Calculated properties

Formula, Space group, System, Method, Remark, Highest optical phonon frequency at Γ [cm^-1], experiment
tetragonal rutile tin dioxide, -, [100] axis strained uniaxially by -0.75%, PW91, without LO-TO splitting, 725, "unstrained SnO2 (rutile, P42/mnm): highest zone-centre phonon = 776 cm⁻¹ (single crystal, B2g, Raman)"
Tl3VSe4, I-43m, -, PBE, without LO-TO splitting, 361, "highest zone-centre phonon = 366 cm⁻¹ (at 300 K, by Raman spectroscopy)"
alpha-MgCl2, R-3m, at 4 GPa, BLYP+D3(BJ), without LO-TO splitting, 378, -
zinc-blende GaN, F-43m, -, PBE, without LO-TO splitting, 513, highest zone-centre phonon = 552 cm⁻¹
Ag2GaAlO4 (silver gallium aluminum oxide), P-3m1, -, PBEsol, without LO-TO splitting, 722, -
CdZn3S3Se, Cm, "biaxial ε∥ = -0.8%, (001) plane", r²SCAN, without LO-TO splitting, 327, -
rutile-type vanadium(II) fluoride, -, -, PW91, without LO-TO splitting, 454, -
Al3BP4, P-43m, -, PBE, without LO-TO splitting, 563, -
intermetallic NiAg, R-3m, -, PBEsol, without LO-TO splitting, 250, -
SnC7, P-6m2, -, GFN1-xTB (tight binding), doubtful: it relaxed to a cell whose proportions differ from the given one's by over 8%; without LO-TO splitting, 2031, -
Ca2In2O5 (calcium indium oxide), Pmm2, -, SevenNet-l3i5 (machine-learned potential), without LO-TO splitting, 676, -
intermetallic RhPtAl2, P4/mmm, "biaxial ε∥ = -2.25%, (001) plane", PBEsol, without LO-TO splitting, 376, -
hunchunite (Au2Pb), -, "biaxial ε∥ = -1%, (001) plane", PBEsol, without LO-TO splitting, 189, -
MoS2 (molybdenum disulphide), -, "ultrathin sheet, uniaxial strain of -1.6% in the sheet plane, transverse to the shortest primitive vector", REBO (force field), without LO-TO splitting, 504, -
HfZrC2 (hafnium zirconium carbide), R-3m, "biaxial ε∥ = -1%, (0001) plane", PBEsol, without LO-TO splitting, 691, -
SnSi3C4, Amm2, -, SevenNet-l3i5 (machine-learned potential), without LO-TO splitting, 806, -
intermetallic WMo, Cmmm, "biaxial ε∥ = -1.5%, (010) plane", PET-OMAD-S (machine-learned potential), without LO-TO splitting, 250, -
MgTiO3, P4mm, -, PBEsol, without LO-TO splitting, 809, "MgTiO3 (R-3): highest zone-centre phonon = 714 cm⁻¹ (powder, 293 K, Raman spectroscopy)"
Mg3ZnSi2O8, Pmc21, -, rigid-ion Morse (force field), without LO-TO splitting, 912, -
WS2 (tungsten disulfide), -, ultrathin sheet, MACE-MPA-0+D3(BJ) (machine-learned potential), without LO-TO splitting, 428, -
ZrWO2 (zirconium tungsten oxide), P-6, -, PET-OMat-S (machine-learned potential), without LO-TO splitting, 497, -
Ga4AlP5 (gallium aluminum phosphide), I-4m2, -, PET-MAD-S 1.6 (machine-learned potential), without LO-TO splitting, 458, -
LaInGa2S6 (lanthanum indium gallium sulfide), P4/mmm, -, SevenNet-l3i5 (machine-learned potential), doubtful: it relaxed to a cell whose proportions differ from the given one's by over 8%; without LO-TO splitting, 343, -
intermetallic LiPtInGa, F-43m, -, PBE, without LO-TO splitting, 294, -
ZrC (zirconium carbide), Fm-3m, fixed TaC cell, PBEsol, without LO-TO splitting, 576, -
Ti5HfCN5, Cm, -, PET-MAD-S 1.6 (machine-learned potential), without LO-TO splitting, 686, -
Pb2HfSnO6 (lead hafnium tin oxide), P4/mmm, pressure: 5 GPa, PBE, without LO-TO splitting, 766, -
NbFeSb, F-43m, -, r²SCAN, without LO-TO splitting, 266, -
YHF, F-43m, pressure: 4 GPa, LDA, doubtful; without LO-TO splitting, 1031, -
PtNiGeSi, Pmn21, -, MACE-MPA-0 (machine-learned potential), without LO-TO splitting, 329, -
PbNbO3 (lead niobium oxide), Pm-3m, -, PBEsol, without LO-TO splitting, 552, -
CaCd2S3 (calcium cadmium sulfide), Cmmm, -, PET-MAD-S 1.6 (machine-learned potential), without LO-TO splitting, 321, -